Experimentally, unstrained NiSi2 (Fm-3m) has a volume of 13.17 Å³/atom (diffraction). Within PBEsol, CaF2-type NiSi$_{2}$ (uniaxial strain ∥ [001]: +3%) is found to have an atomic volume of 13.1 Å³ per atom. As measured, InGaO3 (P63/mmc) has a volume of 11.42 Å³/atom (diffraction). InGaO3 [R-3] was studied in PBEsol, where its atomic volume equals 11.2 Å³ per atom. TaP [P$\bar{6}$m2, No. 187] was studied in PBE, where its electronic density of states near the Fermi level (within about 0.2 eV) equals 0.143 states/eV per atom. Within LDA, Cr$_{3}$MnSi$_{4}$ [R3, No. 146] ((0001) in-plane biaxial strain of -0.8%) is found to have an atomic volume of 11.3 Å³ per atom. InGaAsSb [Pmm2] was studied in PBE, where its unit-cell edge length a equals 4.355 Å, its lattice constant b equals 4.388 Å, its unit cell dimension c equals 6.225 Å, its crystallographic density D$_{x}$ equals 5.322 g/cc and its avg. NN distance r$_{NN}$ equals 2.623 Å. Ni2NCl [P-4m2] was studied in PBE, where its electronic density of states near the Fermi level (within about 0.2 eV) equals 0.511 states/eV per atom and its mean magnitude of the group velocity on the Fermi surface equals 1.418 10⁵ m/s. FeCoNi$_{2}$ [Pmma, No. 51] ((001) in-plane biaxial strain of -0.8%) was studied in PBE, where its calculated band-gap energy equals 0.00 eV. As measured, unstrained InP (F-43m) has a volume of 25.41 Å³/atom (diffraction). Within SevenNet-0 (machine-learned potential), zinc-blende InP [F-43m] (-4.5% biaxial strain in the (001) plane) is found to have an atomic volume of 25.1 Å³ per atom. Within PET-MAD-S 1.6 (machine-learned potential), gamma-Ca$_{2}$SiO$_{4}$ ((010) in-plane biaxial strain of +1.2%) is found to have a strain energy of 1.962 meV per atom and a mean in-plane stress σ$_{∥}$ (positive = tensile) of 1.879 GPa. MgSn$_{2}$GeO$_{4}$ [Cm, No. 8] (pressurized to 0.5 GPa) was studied in rev-vdW-DF2 (remark: doubtful), where its harmonic mean of the directional hole effective masses equals 2.473 mₑ. Within HSE03, an isolated sheet of PbO (in-plane uniaxial ε = -1.2%, ⊥ shortest lattice translation) is found to have a calculated minimum direct band gap of 3.571 eV. Ru$_{2}$TaSn [Fm$\bar{3}$m, No. 225] was studied in PBEsol, where its crystallographic density D$_{x}$ equals 13.22 g/cc, its avg. NN distance r$_{NN}$ equals 2.735 Å, its unit-cell edge length a equals 6.317 Å and its average distance from the Ta site to its 8 nearest neighbors equals 2.735 Å. Within SevenNet-l3i5 (machine-learned potential), Heusler MnCo$_{2}$Sb [Fm$\bar{3}$m, No. 225] is found to have an atomic volume of 13.7 Å³ per atom. Within r2SCAN+D3(BJ), SnCdO$_{2}$ [P4/nmm, No. 129] is found to have a calculated band-gap energy of 1.14 eV. Within rev-vdW-DF2, Ca$_{2}$NBr [R$\bar{3}$m, No. 166] ((0001) in-plane biaxial strain of +0.75%) is found to have an atomic volume of 20.3 Å³ per atom. Pb$_{2}$ScNbO$_{6}$ [Pmm2, No. 25] was studied in PBEsol, where its crystallographic density D$_{x}$ equals 7.894 g/cc, its avg. NN distance r$_{NN}$ equals 2.036 Å, its unit-cell edge length a equals 3.999 Å, its lattice constant b equals 8.056 Å, its unit cell dimension c equals 4.233 Å and its average distance from the Pb site to its 6 nearest neighbors equals 2.613 Å. TaMoN$_{2}$ [P6$_{3}$/mmc, No. 194] ((10$\bar{1}$0) in-plane biaxial strain of -1.5%) was studied in r2SCAN, where its electronic density of states near the Fermi level (within about 0.2 eV) equals 0.250 states/eV per atom, its strain energy equals 12.37 meV per atom and its mean in-plane stress σ$_{∥}$ (positive = tensile) equals -12.70 GPa. Within rev-vdW-DF2, AlBN2 [Pmm2] (remark: doubtful) is found to have a harmonic mean of the directional hole effective masses of 1.060 mₑ. Within mBJ, ilmenite-type MnSnO3 [R-3] (+1.5% biaxial strain in the (0001) plane) is found to have a maximum local spin moment of 4.614 μ_B. Rb$_{2}$WTlF$_{6}$ [Fm$\bar{3}$m, No. 225] was studied in PBEsol, where its crystallographic density D$_{x}$ equals 5.575 g/cc, its avg. NN distance r$_{NN}$ equals 2.338 Å, its unit-cell edge length a equals 9.291 Å and its average distance from the W site to its 6 nearest neighbors equals 2.022 Å. Within rigid-ion Morse (force field), Ca$_{2}$SnTiO$_{6}$ [P4/mmm, No. 123] (remark: without LO-TO splitting) is found to have a highest Γ-point phonon frequency of 836 1/cm. VNbC$_{2}$ [P$\bar{6}$m2, No. 187] ((0001) in-plane biaxial strain of -1.5%) was studied in MACE-MPA-0 (machine-learned potential), where its atomic volume equals 10.4 Å³ per atom. Within r2SCAN+D4, AsF$_{5}$ [I4/m, No. 87] ((001) in-plane biaxial strain of -0.8%) is found to have a strain energy of 0.137 meV per atom and a mean in-plane stress σ$_{∥}$ (positive = tensile) of -0.209 GPa. Cs2AuCuO2 [C2/m] was studied in r2SCAN, where its atomic volume equals 28.2 Å³ per atom.